First-principles data

Q: What does PET-OMat-S (machine-learned potential) give for C₃Ge₃Si₂ (Fmm2)?
A: The mean atomic volume is 14 Å^3/atom.

Q: What does PET-OMAD-S (machine-learned potential) give for Cu₃Ti (P4/mmm)?
A: The mean atomic volume is 12 Å^3/atom.

Task: estimate the r2SCAN+D3(BJ) result for HgS (mercury(II) sulfide) (C2).
Answer: mean atomic volume 24 Å^3/atom
When HgS (F-43m) is measured, the volume is 25.05 Å³/atom (diffraction).

Task: estimate the r2SCAN+rVV10 result for NiCu2 (C2/m).
Answer: mean atomic volume 11 Å^3/atom

Q: What does DFT (PBEsol) give for Cd₃Mg₂SeTe₄ (I-4m2) (at 4 GPa)?
A: The mean atomic volume is 30 Å^3/atom.

Task: estimate the r2SCAN+D3(BJ) result for Br₂I₂LaO₄Y₃ (I4mm).
Answer: mean atomic volume 23 Å^3/atom

Q: What does PET-MAD-S 1.6 (machine-learned potential) give for BHg₂LiSe₄ (I-4) (+1.5% biaxial strain in the (001) plane)?
A: The mean atomic volume is 23 Å^3/atom.

Q: What does DFT (PBEsol) give for SrCaN4 (C2)?
A: The mean atomic volume is 14 Å^3/atom.